{"compound": "BaLaAu2Zn2", "space_group": "P-3m1", "method": "HSE06", "C33 [GPa]": 60.05, "C44 [GPa]": 10.69, "Poisson's ratio (Voigt–Reuss–Hill average)": 0.377, "longitudinal acoustic velocity (polycrystalline average) [km/s]": 2.837, "transverse wave speed c_T in a polycrystalline solid [km/s]": 1.259, "Debye characteristic temperature from elastic data [K]": 142.4}
{"compound": "tetragonal Al1 Ca1 Ga1 S4", "space_group": "No. 125", "method": "BLYP", "computed minimum direct band gap [eV]": 2.393}
{"compound": "hexagonal boron phosphide (BP)", "space_group": "No. 187", "method": "PET-OMat-S (machine-learned potential)", "E_f [eV per atom]": 0.90, "measured": "BP (F-43m): formation enthalpy -115 kJ/mol (give or take 0.024, from β-rhombohedral boron and white phosphorus, at 298 K, by fluorine combustion calorimetry)"}
{"compound": "orthorhombic Ag4 Pd1 Pt1", "space_group": "No. 47", "method": "vdW-DF3-opt1", "cell volume per atom [Å³/atom]": 16.2}
{"compound": "PSeBr", "space_group": "R3m", "method": "rev-vdW-DF2", "hole eff. mass (directional harmonic avg.) [m0]": 0.552, "G_Hill [GPa]": 15.53, "modulus of elasticity (Hill average) [GPa]": 39.92, "C11 [GPa]": 86.10, "C12 [GPa]": 30.08}
{"compound": "rocksalt quicklime", "system": "-1.5% axial strain in the [110] direction", "method": "PET-OMat-S+D3(BJ) (machine-learned potential)", "cell volume per atom [Å³/atom]": 13.7, "measured": "unstrained CaO (Fm-3m): volume 13.95 Å³/atom (298 K, diffraction)"}
{"compound": "AuAg3", "space_group": "I4/mmm", "system": "-3% biaxial strain in the (001) plane", "method": "HSE06", "lowest optical phonon frequency at Γ (imaginary shown as negative) [cm^-1]": 84.90}
{"compound": "tetragonal N3 Nb2 Ti2", "space_group": "No. 139", "method": "HSE06", "bulk modulus B [GPa]": 284}
{"compound": "tetragonal ordered GaP0.75Sb0.25", "space_group": "No. 121", "method": "HSE06", "computed electronic band gap [eV]": 1.63}
{"compound": "tetrataenite (NiFe)", "system": "biaxial ε_∥ = +1%, (110) plane", "method": "PBEsol+DMFT", "largest long-lived d-shell local moment in the paramagnetic state [Bohr magnetons]": 2.240, "highest instantaneous on-site magnetic moment of the d electrons [Bohr magnetons]": 2.590}
{"compound": "orthorhombic Al1 Co2 Ni1 Pt1 Si1", "space_group": "No. 24", "method": "PBEsol", "near-Fermi-level density of states (DOS, window half-width ≈ 0.4 eV) [states/eV per atom]": 0.998}
{"compound": "BaZrWO6", "space_group": "P312", "method": "CHGNet 0.3.0+D3(BJ) (machine-learned potential)", "bulk modulus B [GPa]": 73}
{"compound": "orthorhombic I2 Li1 O4 Sb3", "space_group": "No. 38", "method": "HSE06", "computed minimum direct band gap [eV]": 2.703}
{"compound": "rhombohedral zirconium(IV) nitride (Zr3N4)", "space_group": "No. 166", "method": "PBEsol on HSE06 bands with spin–orbit coupling", "electron mobility in the ab plane at 300 K [cm²/(V s)]": 43.76, "electron mobility (∥ c, 300 K) [cm²/(V s)]": 38.00, "Tr(μ_h)/3 at T = 300 K [cm²/(V s)]": 211.2, "basal-plane μ_p at 300 K [cm²/(V s)]": 204.8, "hole mobility μ_h along [001] at 300 K [cm²/(V s)]": 224.1}
{"compound": "tetragonal In2 S1 Sn1", "space_group": "No. 122", "system": "+2.25% strain along [110], no Poisson relaxation", "method": "PBEsol", "lowest optical phonon frequency at Γ (imaginary shown as negative) [cm^-1]": 38.86}
{"compound": "rhombohedral Au1 Ba2 Cl1 O2", "space_group": "No. 166", "method": "HSE06", "computed electronic band gap [eV]": 3.60}
{"compound": "tetragonal Al4 As2 In1 Sb3", "space_group": "No. 119", "method": "LDA", "lowest optical phonon frequency at Γ (imaginary shown as negative) [cm^-1]": 48.75}
{"compound": "trigonal Br6 K1 Na1 Te1", "space_group": "No. 149", "system": "+1% strain along [11-20], no Poisson relaxation", "method": "r²SCAN", "remark": "without LO-TO splitting", "highest optical phonon frequency at Γ [cm^-1]": 194}
{"compound": "orthorhombic Li2 Mg1 Rb2 Se4 Zn1", "space_group": "No. 21", "method": "r²SCAN", "average electronic part of the relative permittivity": 4.192, "orientationally averaged refractive index in the long-wavelength limit": 2.047}
{"compound": "monoclinic Bi1 O4 Sc1", "space_group": "No. 15", "method": "PBEsol", "lowest optical phonon frequency at Γ (imaginary shown as negative) [cm^-1]": 78.23}
{"compound": "trigonal Hf1 S2 Te2 Zr1", "space_group": "No. 164", "system": "biaxial ε_∥ = +1.5%, (0001) plane", "method": "HSE06", "computed electronic band gap [eV]": 0.00}
{"compound": "B4NAs3", "space_group": "Amm2", "method": "HSE03", "computed electronic band gap [eV]": 0.17}
{"compound": "Ir5Si", "space_group": "Cmmm", "system": "on the lattice of Co5Si", "method": "r²SCAN", "computed electronic band gap [eV]": 0.00}
{"compound": "tetragonal Hf1 P4 Sc3 Ti4", "space_group": "No. 107", "method": "GAM", "E_f [eV per atom]": -0.84}